Q: What does PBEsol give for tetragonal ordered AuGa0.25Al0.75 (space group P4/mmm, no. 123) (remark: doubtful: the cell is unstable against strain in DFT)?
A: The elastic stiffness constant C11 is 145.2 GPa, the elastic stiffness constant C12 is 95.86 GPa, the elastic stiffness constant C13 is 114.0 GPa, the elastic stiffness constant C33 is 130.1 GPa and the elastic stiffness constant C44 is -28.84 GPa.

Task: estimate the PBEsol result for trigonal NbZrC (space group P3m1, no. 156).
Answer: density of states within about 0.2 eV of the Fermi energy 0.953 states/eV per atom, ⟨v_F⟩ 2.857 10⁵ m/s, intraband plasma frequency ω_p (isotropic average) 4.168 eV, intraband plasma frequency ω_p (E ∥ ab) 4.362 eV, unscreened plasma frequency along c 3.748 eV and directionally averaged resistivity–mean free path product 9.355 10⁻¹⁶ Ω m²

Task: estimate the r2SCAN result for α-VIr (space group Cmmm) (remark: without LO-TO splitting).
Answer: ω_max(Γ) 348 cm^-1

Task: estimate the PET-OMat-S+D3(BJ) (machine-learned potential) result for rhombohedral magnesium germanium nitride (space group R-3m, no. 166).
Answer: atomic volume 9.4 Å3/atom

Task: estimate the LDA result for B2 CoFe (space group Pm-3m, no. 221).
Answer: atomic volume 10.6 Å3/atom
As measured, it has a volume of 11.66 Å³/atom (diffraction).

Task: estimate the rVV10 result for hexagonal NbCoAg (space group P63/mmc, no. 194).
Answer: density of states within about 0.2 eV of the Fermi energy 1.337 states/eV per atom, DOS spin polarization near E_F -41.00 % and maximum site-projected spin moment 1.162 μB

Task: estimate the r2SCAN result for tetragonal Y2RuAgC (space group P4/mmm, no. 123) (remark: without LO-TO splitting).
Answer: ω_max(Γ) 709 cm^-1

Q: What does r2SCAN give for SrIn2Ag3 (space group P6/mmm)?
A: The c-axis resistivity–mean free path product is 11.95 10⁻¹⁶ Ω m².